Calculated properties

Sn2NiMg (100) surface (Cmmm), 4.6 Å film | PBEsol | E_vac − EF: 4.20 eV
In3CuSr (I4mm), Ag(Cu) center, 1 in 5 | PBEsol | mean density of states in a window of roughly ±0.4 eV centred on EF: 0.394 states/eV per atom
In2Cu2Pd2TiZr (P-4m2) | OFR2 | mean density of states in a window of roughly ±0.4 eV centred on EF: 0.467 states/eV per atom
TiPd9Al2 (P4/mmm), neutral Ti vacancy, 48-atom cell | r2SCAN | mean density of states in a window of roughly ±0.4 eV centred on EF: 0.588 states/eV per atom
sodium sulphite (Na2SO3) (P-3), N(O) center, 1 in 18 | PBEsol | net spin magnetic moment per cell: 1 μ_B | largest local magnetic moment (spin contribution): 0.222 μ_B
Cu7Ge (Fm-3m), Bi substituting for Ge, 1 in 4 | MS1 (remark: doubtful: it includes the strain energy of another functional's geometry) | energy of substitution: 1.81 eV
ordered In0.5Ga0.5Se (Pmm2), two-dimensional crystal, 1 layer | r2SCAN | ionization potential: 6.04 eV
IrCa2Si (R3m), neutral Vac(Si) center, 28-atom cell, from the pure elements | PBEsol | formation energy: 2.50 eV
monoclinic iron(III) arsenate (P21/c) | r2SCAN (remark: not the ground state) | lattice parameter a: 5.043 Å | lattice parameter b: 8.142 Å | c: 7.969 Å | density ρ: 4.302 g/cm^3 | average nearest-neighbour interatomic distance: 1.718 Å | angle between the a and c axes of the conventional cell: 113.2 deg [measured: a = 5.012 Å (neutron powder diffraction, on the paper's own axes), density 4.32 g/cm³ (monoclinic, single crystal, specific gravity)]
Ta2O5 (Cmmm), neutral P interstitial, 28-atom cell, from the pure elements | r2SCAN | formation energy: 3.23 eV
Al5InP3Sb3 (P3m1) | LDA | computed energy separation between the highest filled and lowest empty states: 0.000 eV
Cu11SbAs4Se16 (P1) | HISS | mean density of states in a window of roughly ±0.4 eV centred on EF: 0.220 states/eV per atom
half-Heusler RhHfAs (110) surface, 8.5 Å film | r2SCAN+SOC | surface energy per unit area: 1.84 J/m^2
In12Os3Fe (Amm2) | TM | strong optical absorption onset E_onset at 10 μm⁻¹: 0.899 eV | reflectance at 589 nm: 48.70 % | refractive index n (λ = 589 nm): 4.888 | extinction coefficient k at 589 nm: 1.856 | refractive index n (λ = 193 nm): 0.800 | extinction coefficient k at 193 nm: 2.449
Fe3Ge (Pm-3m) | PBEsol | mean density of states in a window of roughly ±0.4 eV centred on EF: 0.919 states/eV per atom | electron spin polarization in an energy window around EF: -51.67 % | largest local magnetic moment (spin contribution): 2.144 μ_B [measured: ordered moment 2.2 μB (for Fe, by magnetisation measurements)]
potassium hexabromoosmate(IV) (K2OsBr6) (C2/m), (001) surface, 5.9 Å film | PBEsol | E_vac − EF: 5.12 eV